wurtzite MgO [P63mc], on the lattice of ZnO by HSE06@PBE => calculated smallest valence-to-conduction band gap at the same k-point 5.319 eV [experiment: unstrained MgO (rock-salt, Fm-3m): band gap = 8.0 eV (approximate value)]
RuCuAg2 [P3m1] by DFT-PBEsol => B_0 170 GPa
Ga3InSb4 [P-43m] by PET-OMAD-S (machine-learned potential) => polycrystalline P-wave velocity 3.794 km/s, transverse acoustic velocity v_T in polycrystalline form 2.104 km/s, elastic Debye temperature θ_D 224.6 K
nickeline (NiAs) [P63/mmc], +2% (11-20) biaxial strain by PET-OMat-S (machine-learned potential) => atomic volume 14.6 Å^3/atom [experiment: unstrained NiAs (P63/mmc): volume = 14.07 Å³/atom (diffraction)]
TaWC2 [Imm2] by DFT-r2SCAN => average DOS within approximately ±0.2 eV of the Fermi level 0.555 states/eV per atom, mean carrier speed at the Fermi energy 3.406 10⁵ m/s, direction-averaged Drude plasma frequency 4.471 eV, ρ_0λ averaged over transport directions 10.12 10⁻¹⁶ Ω m²
L12 LaPd3 [Pm-3m] by PET-OMAD-S (machine-learned potential) (remark: without LO-TO splitting) => highest optical phonon frequency at Γ 220 1/cm
half-Heusler HfPtGe [F-43m], +2.4% uniaxial strain along [001] by DFT-PBE => conduction-band effective mass 1.07 mₑ
C54 TiSi2 by DFT (LDA) => atomic volume 13.5 Å^3/atom [experiment: volume = 14.14 Å³/atom (diffraction)]